{"formula": "ZnMg2O3", "sg": "#65", "case": "neutral vacant oxygen site (Va(O)) (site 2 of 4), 48-site supercell", "xc": "DFT-HSE06", "calculated largest energy gap near the Fermi level [eV]": 3.143, "calculated energy of the lowest unoccupied state relative to the highest occupied state [eV]": 3.143}
{"formula": "NiAs-type magnesium telluride", "sg": "#194", "xc": "mBJ", "calculated largest energy gap near the Fermi level [eV]": 1.537, "calculated energy of the lowest unoccupied state relative to the highest occupied state [eV]": 1.537, "measured": "MgTe (phase not stated): band gap 3.5 eV (approximate value)"}
{"formula": "CuC2N3 (copper(I) dicyanamide)", "sg": "#63", "case": "germanium-on-carbon substitution (Ge(C)), 1 out of 12", "xc": "HSE06+D3", "calculated largest energy gap near the Fermi level [eV]": 1.768, "calculated energy of the lowest unoccupied state relative to the highest occupied state [eV]": 1.768}
{"formula": "SiC", "case": "P substituting for Si in a sheet, 4.17% P", "xc": "DFT-HSE06", "calculated largest energy gap near the Fermi level [eV]": 2.166, "calculated energy of the lowest unoccupied state relative to the highest occupied state [eV]": 0.935, "total spin magnetic moment of the cell [Bohr magnetons]": 1, "highest spin magnetic moment among all atomic sites [Bohr magnetons]": 0.158}
{"formula": "CaV2O6 (calcium metavanadate)", "sg": "#12", "case": "bismuth-on-vanadium substitution (Bi(V)), 1 out of 6", "xc": "DFT-r2SCAN", "calculated largest energy gap near the Fermi level [eV]": 2.557, "calculated energy of the lowest unoccupied state relative to the highest occupied state [eV]": 2.557}
{"formula": "In3Al5PAs7", "sg": "Cm", "case": "Ge substituting for Al (site 2 of 5), 1 in 15", "xc": "DFT-HSE06", "remark": "doubtful", "calculated largest energy gap near the Fermi level [eV]": 0.742}
{"formula": "In3TeSeS", "sg": "P3m1", "xc": "HSE06+D3", "calculated largest energy gap near the Fermi level [eV]": 1.074, "calculated energy of the lowest unoccupied state relative to the highest occupied state [eV]": 1.074}
{"formula": "Cu2Sr5O8", "sg": "#139", "xc": "DD-RSH-CAM", "calculated largest energy gap near the Fermi level [eV]": 3.697, "calculated energy of the lowest unoccupied state relative to the highest occupied state [eV]": 3.697}
{"formula": "CsSrF3", "sg": "P4/mbm", "case": "neutral Sr vacancy, 30-atom cell", "xc": "DFT-r2SCAN", "calculated largest energy gap near the Fermi level [eV]": 5.418, "calculated energy of the lowest unoccupied state relative to the highest occupied state [eV]": 0.000}
{"formula": "SnIn4O8", "sg": "#12", "case": "neutral vacant oxygen site (Va(O)) (next to 4 In), 26-site supercell", "xc": "DFT-r2SCAN", "calculated largest energy gap near the Fermi level [eV]": 1.417, "calculated energy of the lowest unoccupied state relative to the highest occupied state [eV]": 1.417}
{"formula": "orthorhombic indium monosulfide", "xc": "DFT-r2SCAN", "remark": "doubtful", "calculated largest energy gap near the Fermi level [eV]": 1.960, "calculated energy of the lowest unoccupied state relative to the highest occupied state [eV]": 1.960, "measured": "band gap 1.9 eV (single crystal, 300 K, optical measurements)"}
{"formula": "sodalite-type Al6Sr4O12S", "case": "germanium-on-aluminum substitution (Ge(Al)), 1 out of 12", "xc": "DFT-HSE06", "calculated largest energy gap near the Fermi level [eV]": 4.007, "calculated energy of the lowest unoccupied state relative to the highest occupied state [eV]": 0.000}
{"formula": "ordered GeS1.5Se0.5", "sg": "#8", "case": "iodine-on-selenium substitution (I(Se)), x_I = 25%", "xc": "HSE06+D3(BJ)", "calculated largest energy gap near the Fermi level [eV]": 1.747, "calculated energy of the lowest unoccupied state relative to the highest occupied state [eV]": 0.000}
{"formula": "Rb2TeO4 (rubidium tellurate)", "sg": "#139", "xc": "B3PW91", "calculated largest energy gap near the Fermi level [eV]": 3.103, "calculated energy of the lowest unoccupied state relative to the highest occupied state [eV]": 3.103}
{"formula": "Cs6OTe2", "sg": "#147", "case": "antimony-on-tellurium substitution (Sb(Te)), 1 out of 6", "xc": "DFT-r2SCAN", "calculated largest energy gap near the Fermi level [eV]": 1.146, "calculated energy of the lowest unoccupied state relative to the highest occupied state [eV]": 0.505}
{"formula": "chalcopyrite CdSnP2", "sg": "I-42d", "case": "Ge substituting for Sn, 1 in 10", "xc": "DFT-PBEsol", "calculated largest energy gap near the Fermi level [eV]": 0.393, "calculated energy of the lowest unoccupied state relative to the highest occupied state [eV]": 0.393, "measured": "undoped CdSnP2 (I-42d): band gap 1.14 eV"}
{"formula": "Ga5In2P7", "sg": "#8", "case": "hafnium-on-indium substitution (Hf(In)) (site 2 of 2), 1 out of 4", "xc": "HISS", "calculated largest energy gap near the Fermi level [eV]": 1.808, "calculated energy of the lowest unoccupied state relative to the highest occupied state [eV]": 0.000}
{"formula": "Al7P5As2", "sg": "#8", "xc": "DFT-HSE06", "calculated largest energy gap near the Fermi level [eV]": 2.110, "calculated energy of the lowest unoccupied state relative to the highest occupied state [eV]": 2.110}
{"formula": "MoCs2Cl4I2", "sg": "#139", "case": "neutral vacant chlorine site (Va(Cl)), 36-site supercell", "xc": "DFT-HSE06", "remark": "doubtful", "calculated largest energy gap near the Fermi level [eV]": 0.574}
{"formula": "SnGe2SSe2", "sg": "#1", "case": "neutral sulfur-on-selenium antisite (S(Se)) (site 3 of 4), 36-site supercell", "xc": "ωB97X", "remark": "doubtful", "calculated largest energy gap near the Fermi level [eV]": 4.097, "calculated energy of the lowest unoccupied state relative to the highest occupied state [eV]": 4.097}
{"formula": "zinc-blende cadmium selenide", "case": "tin-on-cadmium substitution (Sn(Cd)), 1 out of 16", "xc": "DFT (LDA)", "calculated largest energy gap near the Fermi level [eV]": 0.457, "calculated energy of the lowest unoccupied state relative to the highest occupied state [eV]": 0.457, "measured": "undoped CdSe (sphalerite, F-43m): band gap 1.7 eV (300 K, direct)"}
{"formula": "Mo3Zn2O8", "sg": "#186", "case": "lead-on-zinc substitution (Pb(Zn)) (6-fold site), 1 out of 4", "xc": "r²SCAN0", "remark": "doubtful: this method may have relaxed the cell to another structure than the given one", "calculated largest energy gap near the Fermi level [eV]": 2.607, "calculated energy of the lowest unoccupied state relative to the highest occupied state [eV]": 2.607, "measured": "undoped Mo3Zn2O8 (P63mc): band gap 1.9 eV"}
{"formula": "Pb6STe5", "sg": "#2", "case": "neutral sulfur-on-tellurium antisite (S(Te)) (site 3 of 3), 24-site supercell", "xc": "mBJ", "calculated largest energy gap near the Fermi level [eV]": 1.252, "calculated energy of the lowest unoccupied state relative to the highest occupied state [eV]": 1.252}
{"formula": "ordered Sn0.5Ge0.5O2", "sg": "#12", "case": "neutral vacant oxygen site (Va(O)) (next to 1 Ge and 2 Sn), 36-site supercell", "xc": "DFT-r2SCAN", "calculated largest energy gap near the Fermi level [eV]": 2.102, "calculated energy of the lowest unoccupied state relative to the highest occupied state [eV]": 2.102}
{"formula": "ordered In0.375Ga0.625N", "sg": "#6", "case": "neutral vacant indium site (Va(In)) (site 1 of 3), 32-site supercell", "xc": "HISS", "calculated largest energy gap near the Fermi level [eV]": 1.134, "calculated energy of the lowest unoccupied state relative to the highest occupied state [eV]": 1.134, "total spin magnetic moment of the cell [Bohr magnetons]": 3, "highest spin magnetic moment among all atomic sites [Bohr magnetons]": 0.734}
{"formula": "SrScAgSeTe2", "sg": "Cmcm", "xc": "HISS", "calculated largest energy gap near the Fermi level [eV]": 1.671, "calculated energy of the lowest unoccupied state relative to the highest occupied state [eV]": 1.671}
{"formula": "AgAlTe2 (silver aluminum telluride)", "sg": "#122", "xc": "DFT-r2SCAN", "calculated largest energy gap near the Fermi level [eV]": 1.694, "calculated energy of the lowest unoccupied state relative to the highest occupied state [eV]": 1.694, "measured": "band gap 2.27 eV"}
{"formula": "Al3Ga3ScN7", "sg": "#8", "xc": "DD-RSH-CAM", "calculated largest energy gap near the Fermi level [eV]": 4.618, "calculated energy of the lowest unoccupied state relative to the highest occupied state [eV]": 4.618}
{"formula": "AgCrO3F", "sg": "C2/m", "case": "P substituting for O (1-fold site), 1 in 12", "xc": "DD-RSH-CAM", "remark": "doubtful: the cells may be in different spin or electronic states, so their differences needn't come from the stated change", "calculated largest energy gap near the Fermi level [eV]": 2.114, "calculated energy of the lowest unoccupied state relative to the highest occupied state [eV]": 2.114, "highest spin magnetic moment among all atomic sites [Bohr magnetons]": 1.356}
{"formula": "ScKSe2", "sg": "#166", "case": "neutral interstitial hydrogen (H(i)), 28-site supercell", "xc": "DFT-HSE06", "calculated largest energy gap near the Fermi level [eV]": 2.182, "calculated energy of the lowest unoccupied state relative to the highest occupied state [eV]": 0.000}
{"formula": "InGa5P6", "sg": "Pm", "case": "neutral Ga vacancy (site 2 of 5), 24-atom cell", "xc": "PBE0", "remark": "doubtful: the moment doesn't fit the electron count, so bands are partly filled on this k-mesh", "calculated largest energy gap near the Fermi level [eV]": 1.515, "calculated energy of the lowest unoccupied state relative to the highest occupied state [eV]": 0.000, "total spin magnetic moment of the cell [Bohr magnetons]": 0.501, "highest spin magnetic moment among all atomic sites [Bohr magnetons]": 0.103}
{"formula": "Al5NP4", "sg": "I-4", "case": "neutral P-on-Al antisite (next to 4 P), 30-atom cell", "xc": "DFT-HSE06", "remark": "doubtful: the moment doesn't fit the electron count, so bands are partly filled on this k-mesh", "calculated largest energy gap near the Fermi level [eV]": 1.856, "calculated energy of the lowest unoccupied state relative to the highest occupied state [eV]": 0.000, "total spin magnetic moment of the cell [Bohr magnetons]": 0.750, "highest spin magnetic moment among all atomic sites [Bohr magnetons]": 0.070}